At the r2SCAN+rVV10 level, Ga1 Te4 Y5 (space group I4/m) shows a V/N of 28.5 Å³/atom. According to r2SCAN, Hf1 O1 Se1 (space group P2₁3) has a V/N of 16.3 Å³/atom. At the r2SCAN level, BaPtSb (space group P-6m2) shows a V/N of 29.9 Å³/atom. According to r2SCAN+U, Fe1 Mg2 O8 Ta2 (space group C2/c) has a V/N of 11.3 Å³/atom. According to HSE06+D3, Na1 P1 Sn1 (space group P6₃mc) has a V/N of 23.8 Å³/atom. According to r2SCAN, Mg3 Y2 Zn3 (space group R3m) has a V/N of 20.6 Å³/atom. At the r2SCAN level, Nb2 Ta2 Ti1 (space group R3̄m) shows a V/N of 17.8 Å³/atom. According to r2SCAN, o-Mo₉Se₁₁ has a V/N of 22.3 Å³/atom. Experiment gives Mo9Se11 (P63/m) a volume of 23.29 Å³/atom (293 K, diffraction). At the r2SCAN level, Ra3Ga3N5 (space group C2/c) shows a V/N of 18.5 Å³/atom. According to r2SCAN, In1 Zn1 (space group P6₃/mmc) has a V/N of 21.1 Å³/atom. According to r2SCAN, Ba1 Pd1 Sn1 (space group P2₁/c) has a V/N of 29.3 Å³/atom. At the r2SCAN level, Ga1 Hf1 Ru1 (space group P6̄2m) shows a V/N of 16.1 Å³/atom. At the r2SCAN+rVV10 level, Mg1 O6 Sb3 (space group R3̄) shows a V/N of 13.6 Å³/atom. According to r2SCAN+U, Ca1 Fe2 Mg1 O12 Ti4 (space group Immm) has a V/N of 10.4 Å³/atom. At the r2SCAN level, As2 Cd1 Sn2 (space group R3̄m) shows a V/N of 24.7 Å³/atom. According to r2SCAN+rVV10, Dy2 S4 Zn1 (space group Pnma) has a V/N of 23.6 Å³/atom.